[PBE] Na2TaNbO6 [R3], +1% biaxial strain in the (0001) plane: out-of-plane strain normal to (0001) = -0.550 %
[SevenNet-l3i5 (machine-learned potential)] YAlO3 [P3m1]: Voigt–Reuss–Hill shear modulus = 40.53 GPa, Young's modulus (Voigt–Reuss–Hill average) = 104.7 GPa, elastic tensor component C11 = 248.1 GPa, elastic tensor component C12 = 114.2 GPa, elastic tensor component C13 = 49.61 GPa, elastic tensor component C33 = 59.24 GPa
[r²SCAN] Th2BiN2 [I4/mmm], at 2 GPa: average volume per atom = 22.8 Å³/atom [experiment: Th2BiN2 (I4/mmm) at ambient pressure: volume 22.62 Å³/atom (diffraction)]
[optB88-vdW] Sc2Ge2Se5 [P-3m1, no. 164]: direction-averaged hole mass mh (harmonic mean) = 0.590 mₑ
[MACE-MPA-0 (machine-learned potential)] SnO2 [P4_2/nmc, no. 137] (remark: doubtful: the cell is unstable against strain in DFT): elastic tensor component C11 = 255.9 GPa, elastic tensor component C12 = 232.4 GPa, elastic tensor component C13 = 57.48 GPa, elastic tensor component C33 = 161.3 GPa, elastic tensor component C44 = -18.47 GPa
[PBEsol] PtMnSr [Imma, no. 74] (remark: not the ground state): ΔHf = -0.25 eV atom⁻¹
[PBE] B3NAs2 [P3m1, no. 156], fixed B3NP2 cell: mean NN distance = 1.769 Å, ⟨d⟩ from the As site to its 4 NNs = 1.928 Å
[PBE+D3] orthorhombic SnCdO3: calculated minimum direct band gap = 0.947 eV [experiment: band gap 3.0 eV (powder)]
[PBE+D3] ordered In0.5Al0.5As0.5Sb0.5 [R3m, no. 160], at 2 GPa (remark: doubtful: the gap is so narrow that the bands may be crossed or inverted): calculated minimum direct band gap = 0.131 eV
[GFN1-xTB (tight binding)] wurtzite InP, at 1.5 GPa: average volume per atom = 26.2 Å³/atom [experiment: InP (F-43m) at ambient pressure: volume 25.41 Å³/atom (diffraction)]
[vdW-DF-cx] MgSrGe [F-43m, no. 216]: ΔHf = -0.51 eV atom⁻¹
[GFN1-xTB (tight binding)] ordered InP0.6As0.4 [R3m, no. 160] (remark: without LO-TO splitting): highest optical phonon frequency at Γ = 347 1/cm
[PBE] ordered Mg0.5Hg0.5S [P-4m2, no. 115], (001)-plane biaxial strain: -2.4%: strain energy per atom = 4.610 meV/atom, average in-plane stress (tensile positive) = -1.216 GPa
[MACE-MPA-0+D3(BJ) (machine-learned potential)] Ga2In2NAs3 [Pm, no. 6]: bulk elastic modulus = 66 GPa
[SevenNet-l3i5 (machine-learned potential)] Si8C5Ge3 [Pm]: lowest optical phonon frequency at Γ (imaginary shown as negative) = 78.28 1/cm
[MS2] ordered In0.75Ga0.25Te, 2D sheet (remark: doubtful): E_vac − E_VBM = 5.61 eV
[PET-OMAD-S (machine-learned potential)] wurtzite InAs [P6_3mc, no. 186], (0001)-plane biaxial strain: -3%: average volume per atom = 27.1 Å³/atom [experiment: unstrained InAs (F-43m): volume 27.79 Å³/atom (diffraction)]
[PBEsol] Al2ScN3 [Cmc2_1, no. 36]: ρ_calc = 3.386 g/cc, mean NN distance = 1.926 Å, a-axis lattice constant = 9.853 Å, cell parameter along the b axis = 5.670 Å, c-axis lattice parameter = 4.949 Å, ⟨d⟩ from the Sc site to its 4 NNs = 2.106 Å
[PBE] SnCdO2 [P2_1/m, no. 11], at 4 GPa: direction-averaged hole mass mh (harmonic mean) = 0.849 mₑ
[MACE-MPA-0 (machine-learned potential)] InBN2 [P3m1, no. 156] (remark: without LO-TO splitting): highest optical phonon frequency at Γ = 1050 1/cm
[SevenNet-l3i5 (machine-learned potential)] InBSF4 [F-43m]: average volume per atom = 13.8 Å³/atom
[HSE06] AlN [P63/mmc]: calculated bandgap energy = 3.00 eV [experiment: AlN (hexagonal): band gap 6.2 eV (300 K, direct)]
[r²SCAN] Mo3TaS8 [P-6m2, no. 187] (remark: doubtful: it includes the strain energy of another functional's geometry): ΔHf = -1.03 eV atom⁻¹
[SevenNet-0+D3(BJ) (machine-learned potential)] CaBr2 [P-3m1]: average volume per atom = 32.1 Å³/atom [experiment: CaBr2 (Pnnm): volume 32.74 Å³/atom (diffraction)]
[PBE] WTi [Cmmm, no. 65], (001)-plane biaxial strain: +2%: lowest optical phonon frequency at Γ (imaginary shown as negative) = 146.1 1/cm
[SevenNet-0 (machine-learned potential)] IrSrBa2O6 [Fm-3m, no. 225] (remark: not the ground state): ΔHf = -2.09 eV atom⁻¹
[rSCAN] Mg2CdZn2S5 [R3m] (remark: doubtful: it includes the strain energy of another functional's geometry): ΔHf = -1.19 eV atom⁻¹
[PBE] alpha-AlNaO2: average volume per atom = 9.8 Å³/atom
[PBE] BiCuO3 [R-3c, no. 167]: bulk elastic modulus = 94 GPa
[PBE] ilmenite-type NbNaO3 [R-3, no. 148] (remark: doubtful): direction-averaged hole mass mh (harmonic mean) = 2.770 mₑ
[r²SCAN] BP [P-6m2], +2% biaxial strain in the (0001) plane (remark: doubtful): direction-averaged hole mass mh (harmonic mean) = 0.371 mₑ
[r²SCAN] ordered Sn0.25Ge0.75S [C2/m, no. 12], (001)-plane biaxial strain: -1%: calculated bandgap energy = 0.00 eV [experiment: Sn0.25Ge0.75S (Pnma): band gap 1.4 eV (nanostructure, diffuse reflectance)]